[PBE] Ag (Fm-3m): volume = 18.0 Å³ per atom [experimental value: volume = 17.05 Å³/atom (293 K, diffraction)]
[PBE] WTi3CN3 (No. 156): volume = 10.2 Å³ per atom
[PET-MAD-S 1.6 (machine-learned potential)] TiSiC2 (No. 186): volume = 11.7 Å³ per atom
[PBEsol] hafnium mononitride (No. 194), input structure in space group P63/mmc: volume = 11.3 Å³ per atom [experimental value: HfN (Fm-3m): volume = 11.53 Å³/atom (diffraction)]
[PBEsol] Li2AuSn (No. 216), -1.2% (111) biaxial strain: volume = 16.4 Å³ per atom [experimental value: unstrained Li2AuSn (F-43m): volume = 16.68 Å³/atom (diffraction)]
[PBE] BaGa2Al2 (C2/m): volume = 23.5 Å³ per atom
[PBEsol] Mn3Zn (No. 139): volume = 11.8 Å³ per atom
[PBE] cubic titania (No. 225): volume = 9.4 Å³ per atom [experimental value: TiO2 (P42/mnm): volume = 10.41 Å³/atom (diffraction)]
[PBE+U] Mn6O7F5 (No. 8): volume = 11.6 Å³ per atom
[PBE] Ga2Al2P3As (Cm), +1% uniaxial strain along [001]: volume = 21.6 Å³ per atom
[PET-MAD-S 1.6 (machine-learned potential)] FeNiB2 (No. 31), -2.4% (001) biaxial strain: volume = 7.5 Å³ per atom
[MACE-MPA-0 (machine-learned potential)] HfPtSi (No. 62): volume = 16.3 Å³ per atom [experimental value: volume = 15.91 Å³/atom (diffraction)]
[PBE+D3(BJ)] H2O (C2221): volume = 8.5 Å³ per atom [experimental value: volume = 8.13 Å³/atom (diffraction)]
[r2SCAN] CsCl-type LaZn: volume = 26.4 Å³ per atom [experimental value: volume = 26.37 Å³/atom (diffraction)]
[PET-OMat-S (machine-learned potential)] MnFePt (Fmm2), -1.5% uniaxial strain along [001]: volume = 14.1 Å³ per atom
[PBE+D3(BJ)] CuSnO2 (No. 99), uniaxial strain ε = -3% along [100]: volume = 15.0 Å³ per atom